Simulation summary

1. Ba2WO5 [Pnma]: HSE06 calculated min. direct gap 4.42 eV, crystal density 7.28 g/cm^3, decomposition energy ΔEd (compound minus competing phases) -21 meV per atom [expt.: band gap 3.9 eV (powder, UV-vis diffuse reflectance)]
2. Ba3AlP3 [Cmce]: r²SCAN net spin moment 0.00 Bohr magnetons per atom